monoclinic TiMoSSe2Te (Pm), (1+1) SL by LDA -> D(E) averaged from about 0.4 eV below to about 0.4 eV above E_F 0.364 states/eV per atom
tetragonal Mn6Zn2CN (P4/mmm) by PBEsol -> D(E) averaged from about 0.4 eV below to about 0.4 eV above E_F 0.958 states/eV per atom, spin polarization ratio near the Fermi energy -21.15 %, largest single-site spin moment (m_max) 1.730 Bohr magnetons
trigonal Nb2Ta2S3Te3Se2 (P3m1) by vdW-DF -> D(E) averaged from about 0.4 eV below to about 0.4 eV above E_F 0.755 states/eV per atom
orthorhombic TaNbAsP (Pmm2), (1+1) SL by r2SCAN -> D(E) averaged from about 0.4 eV below to about 0.4 eV above E_F 0.214 states/eV per atom
V2CP MAX phase by MS2 -> D(E) averaged from about 0.4 eV below to about 0.4 eV above E_F 0.458 states/eV per atom
hexagonal zirconium(III) nitride (P63/mmc) by TPSS -> D(E) averaged from about 0.4 eV below to about 0.4 eV above E_F 0.270 states/eV per atom
orthorhombic TiTaSiGe (Pmm2) by PBE -> D(E) averaged from about 0.4 eV below to about 0.4 eV above E_F 0.510 states/eV per atom
face-centered cubic copper by PBE -> D(E) averaged from about 0.4 eV below to about 0.4 eV above E_F 0.304 states/eV per atom, direction-averaged ω_p 8.919 eV, mean ρ_0 × λ over crystal directions 6.774 10⁻¹⁶ Ω m² [expt.: plasma energy = 9.3 eV (bulk, Drude parameter)]
rhombohedral PdRh (R-3m), (1+1) SL by AM05 -> D(E) averaged from about 0.4 eV below to about 0.4 eV above E_F 1.635 states/eV per atom
trigonal Cd2MnNiO4 (P3m1), (2+2) SL by PBE (remark: not the ground state) -> D(E) averaged from about 0.4 eV below to about 0.4 eV above E_F 0.369 states/eV per atom, spin polarization ratio near the Fermi energy -37.12 %, largest single-site spin moment (m_max) 4.155 Bohr magnetons
trigonal CdSnNP (P3m1) by LAK -> D(E) averaged from about 0.4 eV below to about 0.4 eV above E_F 0.377 states/eV per atom
1T-titanium disulphide by PBE+D3(BJ) -> D(E) averaged from about 0.4 eV below to about 0.4 eV above E_F 0.220 states/eV per atom
trigonal ZrTiSe2S2 (P-3m1), (2+2) SL by LDA -> D(E) averaged from about 0.4 eV below to about 0.4 eV above E_F 0.220 states/eV per atom, isotropic shear modulus μ (Hill approximation) 30.88 GPa, aggregate Young's modulus Y (VRH) 74.75 GPa, elastic stiffness constant C11 135.6 GPa, elastic stiffness constant C12 28.26 GPa, elastic stiffness constant C13 11.83 GPa
orthorhombic MnNF (Cmmm) by PBEsol -> D(E) averaged from about 0.4 eV below to about 0.4 eV above E_F 0.479 states/eV per atom, spin polarization ratio near the Fermi energy 20.63 %, largest single-site spin moment (m_max) 2.786 Bohr magnetons
trigonal WAlN2 (P3m1) by LDA -> D(E) averaged from about 0.4 eV below to about 0.4 eV above E_F 0.544 states/eV per atom
Sn4S4Se3Te (P3m1) by PBE+D3(BJ) -> D(E) averaged from about 0.4 eV below to about 0.4 eV above E_F 0.156 states/eV per atom
cubic Mg2LiAu (Fm-3m), (1+1) SL by PBE -> D(E) averaged from about 0.4 eV below to about 0.4 eV above E_F 0.330 states/eV per atom
monoclinic CoPdPtNi2 (Pc), (2+2) SL by PBEsol -> D(E) averaged from about 0.4 eV below to about 0.4 eV above E_F 1.308 states/eV per atom, spin polarization ratio near the Fermi energy -57.10 %, largest single-site spin moment (m_max) 1.829 Bohr magnetons
orthorhombic Ti2CoRuPt2Cu2 (Pmmm), (1+1) SL by optB86b-vdW (remark: doubtful) -> D(E) averaged from about 0.4 eV below to about 0.4 eV above E_F 0.487 states/eV per atom
α-elemental tantalum by r2SCAN -> D(E) averaged from about 0.4 eV below to about 0.4 eV above E_F 1.246 states/eV per atom
orthorhombic Ru2SiP (Pmc21) by PBE -> D(E) averaged from about 0.4 eV below to about 0.4 eV above E_F 0.410 states/eV per atom
monoclinic ordered Ta0.5Nb0.5Re (C2/m) by LDA -> D(E) averaged from about 0.4 eV below to about 0.4 eV above E_F 0.591 states/eV per atom
hexagonal HfTiCN (P-6m2), (2+2) SL by RPBE -> D(E) averaged from about 0.4 eV below to about 0.4 eV above E_F 0.257 states/eV per atom
orthorhombic ordered PtGe0.5Si0.5 (Pmn21) by SCAN -> D(E) averaged from about 0.4 eV below to about 0.4 eV above E_F 0.250 states/eV per atom
monoclinic PdPtGeSi (Pm), (1+1) SL by PBEsol -> D(E) averaged from about 0.4 eV below to about 0.4 eV above E_F 0.275 states/eV per atom
C15 YIr2 (Fd-3m) by PBE -> D(E) averaged from about 0.4 eV below to about 0.4 eV above E_F 0.711 states/eV per atom
rhombohedral InBNAs (R3m) by PBEsol -> D(E) averaged from about 0.4 eV below to about 0.4 eV above E_F 0.042 states/eV per atom
NbWMo (Fmm2) by LDA -> D(E) averaged from about 0.4 eV below to about 0.4 eV above E_F 0.512 states/eV per atom
orthorhombic ordered Ta0.5Nb0.5C (Pmm2) by PBEsol -> D(E) averaged from about 0.4 eV below to about 0.4 eV above E_F 0.740 states/eV per atom
trigonal InAl2As2Bi (P3m1) by r2SCAN -> D(E) averaged from about 0.4 eV below to about 0.4 eV above E_F 0.143 states/eV per atom
fcc Ir (Fm-3m) by PBE -> D(E) averaged from about 0.4 eV below to about 0.4 eV above E_F 0.991 states/eV per atom, direction-averaged ω_p 10.37 eV, mean ρ_0 × λ over crystal directions 3.746 10⁻¹⁶ Ω m² [expt.: Ir (Fm-3m): product of resistivity and mean free path = 3.8 10⁻¹⁶ Ω m² (film, 295 K, by Fuchs' model, Fuchs-Sondheimer fit of resistivity against thickness)]
Pt3PdSi4 (Pm) by PBE -> D(E) averaged from about 0.4 eV below to about 0.4 eV above E_F 0.245 states/eV per atom